hybrid DFT (HSE06) predicts that In (Fm-3m) has a D(E) averaged from about 0.2 eV below to about 0.2 eV above E$_{F}$ of 0.344 states/eV per atom and a Fermi velocity averaged over the Fermi surface of 18.68 10⁵ m/s.
SCAN+rVV10 gives Tm2O2Te (P-3m1) a D(E) averaged from about 0.2 eV below to about 0.2 eV above E$_{F}$ of 1.022 states/eV per atom, a spin polarization ratio near the Fermi energy of -87.69 % and a largest single-site spin moment (m$_{max}$) of 1.774 μ_B.
hybrid DFT (HSE06) gives trigonal S3 Se3 Sn1 Ti2 (P3m1) (remark: doubtful) a calculated direct band gap of 0.538 eV.
hybrid DFT (HSE06) gives rhombohedral ordered AlP$_{0.8}$Sb$_{0.2}$ (R3m) (-0.75% uniaxial strain along [0001]) a V/N of 22.0 A^3/atom.
SevenNet-l3i5 (machine-learned potential) predicts that hexagonal C2 Ga1 Pb1 Zr4 (P$\bar{6}$m2) has a bulk modulus of 119 GPa.
PET-OMAD-S (machine-learned potential) gives Ta4AlPb (I422) an enthalpy of formation of 0.29 eV per atom.
hybrid DFT (HSE06) gives AuPd3 (Cmmm) (remark: doubtful: it relaxed to a cell whose proportions differ from the given one's by over 8%) a calculated VBM–CBM gap of 0.00 eV.
DFT (r2SCAN) gives cubic Ag1 Au1 Sn1 (F$\bar{4}$3m) a bulk modulus of 84 GPa.
DFT-LDA predicts that tetragonal Ni3 Pt5 Si4 (I$\bar{4}$2m) (I-42m order with 58% unlike pairs) has a V/N of 13.9 A^3/atom.
r²SCAN+D3(BJ) predicts that N (P-1) has a calculated VBM–CBM gap of 7.32 eV. When N2 (Pa-3) is measured, the optical gap is 8.5 eV (film, 6 K, VUV absorption).
DFT (PBEsol) predicts that trigonal Al3 Pt2 (P$\bar{3}$m1) (-2.4% uniaxial strain along [0001]) (remark: without LO-TO splitting) has a highest-frequency Γ mode without LO–TO splitting of 387 cm-1.
DFT (PBEsol) gives tetragonal barium lithium orthosilicate (Li$_{2}$BaSiO$_{4}$) (I$\bar{4}$2m) (-2% biaxial strain in the (100) plane) a calculated VBM–CBM gap of 4.73 eV.
DFT (r2SCAN) predicts that CsGeTaS5 (P-1) (+1.2% biaxial strain in the (001) plane) (remark: doubtful) has an average electron effective mass of 0.55 mₑ.
PBE0 predicts that CdMnSe2 (Cm) (+0.8% biaxial strain in the (001) plane) has a magnetic moment of 0.00 μ_B/atom.
DD-r²SCANH predicts that trigonal As1 Cl1 Te1 (P3m1) has a calculated VBM–CBM gap of 1.75 eV.
non-SCC DFTB+LJ (tight binding) predicts that borazine (BNH$_{2}$) (at 1.5 GPa) (remark: doubtful) has a directionally averaged hole effective mass (harmonic mean) of 7.743 mₑ.
DD-r²SCANH gives triclinic C$_{10}$H$_{6}$Cl$_{2}$N$_{2}$S$_{2}$ (P$\bar{1}$) (at 1 GPa) a calculated direct band gap of 4.295 eV.
DFT (r2SCAN) gives cubic Ga1 Ir1 Li1 Ni1 (F$\bar{4}$3m) an enthalpy of formation of -0.40 eV per atom.
DFT (PBEsol) gives Cd3SbI3 (Pm) an enthalpy of formation of -0.47 eV per atom.
DFT (PBEsol) predicts that Sr2CrNbO6 (C2/m) (spins ferromagnetic) has a V/N of 12.0 A^3/atom.
hybrid DFT (HSE06) gives hexagonal Cu3 Ru2 Y1 (P6/mmm) a lowest Γ-point phonon frequency excluding acoustic modes (imaginary reported as negative) of -32.43 cm-1.
hybrid DFT (HSE06) gives tetragonal As2 Ni1 Sr1 Ti1 (I$\bar{4}$m2) (remark: doubtful: it includes the strain energy of another functional's geometry) an enthalpy of formation of -1.00 eV per atom.
DFT (PBEsol) gives orthorhombic Ca2 Co2 Cu1 (Immm) a lowest Γ-point phonon frequency excluding acoustic modes (imaginary reported as negative) of 113.3 cm-1.
hybrid DFT (HSE06) gives ferroelectric orthorhombic zirconium(IV) oxide (+1.5% biaxial strain in the (010) plane) a V/N of 11.5 A^3/atom. In the lab, unstrained ZrO2 (Pca21) shows a volume of 11.28 Å³/atom (diffraction).